Calculated properties

When NbPdS3 [Immm] is calculated with r²SCAN+rVV10, the mean atomic volume is 20.6 Å3/atom. When zincblende Sn₀.₅Ge₀.₅ is calculated with DFT (r2SCAN), the mean atomic volume is 28.8 Å3/atom. When monoclinic Li₂Pb₂S₃ [C2/m, #12] is calculated with hybrid DFT (HSE06), the mean atomic volume is 23.2 Å3/atom. We ran DFT (r2SCAN) on tetragonal Co₄Ga₃ [I4/mmm, #139] and found that its mean atomic volume is 11.7 Å3/atom. We ran hybrid DFT (HSE06) on VO [R-3m] and found that its mean atomic volume is 10.5 Å3/atom. As measured, VO (Fm-3m) has a volume of 8.74 Å³/atom (diffraction). When Ag2Zn2O3(O2) [P-4m2] is calculated with DFT (r2SCAN), the mean atomic volume is 13.5 Å3/atom. When tetragonal La₂PtP₂O₂ [P-42₁m, #113] (spin polarisation off) is calculated with r²SCAN+rVV10, the mean atomic volume is 19.1 Å3/atom. We ran DFT (r2SCAN) on AlV14N15 [R-3m] and found that its mean atomic volume is 8.5 Å3/atom.